rSCAN gives monoclinic Ta2Nb4S15 in Cm a calculated minimum direct band gap of 0.709 eV.
GW (G0W0@PBE) predicts that HfTiCl8 in P2 has a calculated minimum direct band gap of 5.033 eV.
HSE06 hybrid DFT predicts that galena (PbS) in Fm-3m has a calculated minimum direct band gap of 0.976 eV. In experiments on it, the smallest direct gap is 0.41 eV (rocksalt, 300 K).
HSE06 hybrid DFT gives tetragonal ordered K0.4Na0.6Br in I4/mmm (lattice parameters set to K2Na3Cl5 values) a calculated minimum direct band gap of 5.829 eV.
HSE06 hybrid DFT gives cubic BN in F-43m a calculated minimum direct band gap of 10.54 eV. Experimentally, BN (hexagonal (layered), P63/mmc) has a smallest direct gap of 6.42 eV (film, 300 K, photocurrent excitation spectroscopy).
GW (G0W0@PBEsol) gives cubic ordered Al0.25In0.75P in P-43m (+2% [110] uniaxial strain) a calculated minimum direct band gap of 1.678 eV. In the lab, Al0.25In0.75P (alloy, P63mc) shows a band gap of 2.05 eV (nanostructure, 300 K, cathodoluminescence).
rSCAN predicts that alpha-SnO in P4/nmm has a calculated minimum direct band gap of 2.275 eV. As measured, SnO (P4/nmm) has a smallest direct gap of 2.5 eV.
r2SCAN meta-GGA predicts that pyrite-type SnO2 in Pa-3 has a calculated minimum direct band gap of 1.650 eV. When SnO2 (rutile, P42/mnm) is measured, the band gap is 3.54 eV (298 K, direct).
PBE0 predicts that trigonal ordered CdSe0.5Te0.5 in P3m1 has a calculated minimum direct band gap of 1.450 eV.
r2SCAN meta-GGA gives monoclinic ordered W0.25Mo0.75S0.75Te1.25 in Pm ((001) plane strained biaxially by +1.6%) a calculated minimum direct band gap of 0.863 eV.
r2SCAN+rVV10 gives rhombohedral ordered LiTa0.5Nb0.5O3 in R3 a calculated minimum direct band gap of 3.968 eV.
HSE06 hybrid DFT predicts that HfSnO4 in Pmc21 has a calculated minimum direct band gap of 4.424 eV.